First-principles data

Formula & Space group & System & Theory & Remark & Result & experimental value \\
\hline
Ti$_4$MoNi$_3$ & P4/mmm, #123 & - & DFT (r2SCAN) & - & largest atomic moment 0.62 μB; magnetisation 0.00 T; size of the spin polarisation at Fermi level 0.00 %; lead of parallel spins over the best other order -12.7 meV per magnetic atom & - \\
In2Ge2Te5 & P-3m1 & - & r2SCAN+rVV10 & - & density 5.75 g/cm³; energy above competing phases 59 meV/atom; cohesive energy 3.10 eV/atom & - \\
KLiFeNbO$_5$ & C2, #5 & - & a learned potential, on a structure that the potential relaxed and DFT didn't & - & volume by a learned potential, on a structure that it relaxed and DFT didn't 12.44 Å³ per atom; formation energy by a learned potential, on a structure that it relaxed and DFT didn't -2.322 eV per atom; energy above rivals by a learned potential, on a structure that it relaxed and DFT didn't 105 meV per atom & - \\
Li$_2$Zn$_3$P$_2$H$_2$ & P3m1, #156 & - & DFT (r2SCAN) & - & energy of formation -0.40 eV per atom & - \\
CsFeO$_2$ & P4$_2$/mnm, #136 & - & r2SCAN+U & - & density 4.10 g/cm³; energy above competing phases 103 meV/atom & - \\
BaReO$_3$ & Pnnm, #58 & (100)-oriented surface & DFT (r2SCAN) & - & ionization potential 2.79 eV & - \\
Al$_2$MoSe$_4$ & P-1, #2 & nonmagnetic calculation & r2SCAN+rVV10 & - & calculated band gap 1.07 eV & - \\
3C-BaOsO$_3$ & - & - & DFT-PBEsol & - & calculated band gap 0.00 eV & band gap = 0 eV (a metal, no gap) \\
As3 Au3 Cu1 Nb1 & No. 8 & - & r2SCAN+rVV10 & - & density 11.39 g/cm³; energy above competing phases 50 meV/atom; cohesive energy 4.15 eV/atom; states at Fermi level 0.19 per eV per atom & - \\
Hf$_3$SbAs$_2$ & P6$_3$/mmc, #194 & (10-10)-oriented surface & DFT (r2SCAN) & - & work function 4.17 eV & - \\
La2BeAlGeSi & P63mc & (11-28) surface & DFT (r2SCAN) & - & surface energy 1.21 J/m² & - \\
V3Mn4Ga & Im-3m & double counting: fixed, bands: pbesol, kelvin: 600 & PBEsol+DMFT at 600 K with a fixed double counting, paramagnetic & - & paramagnet's gap by DMFT 0.0 eV; mass enhancement by DMFT 2.02; electronic heat capacity coefficient γ by DMFT, per formula unit 62.5 mJ/(mol K²); paramagnet's largest lasting local moment along one axis by DMFT 0.87 μB; largest instantaneous local moment along one axis by DMFT 2.22 μB & - \\
Mn2Co4SiAs & P21/m & (001) surface & DFT (r2SCAN) & - & work function 3.81 eV & - \\
RhSbS3 & Pnma & - & DFT (r2SCAN) & - & density 5.31 g/cm³; energy above competing phases 10 meV/atom; cohesive energy 3.83 eV/atom & - \\
Mn$_2$Pd & Cmcm, #63 & - & DFT (r2SCAN) & - & shear modulus 37 GPa; Young's modulus 101 GPa & - \\
BaHfAg$_4$ & Pmma, #51 & - & DFT (r2SCAN) & the magnetic order is undecided & net moment 0.04 μB per atom & - \\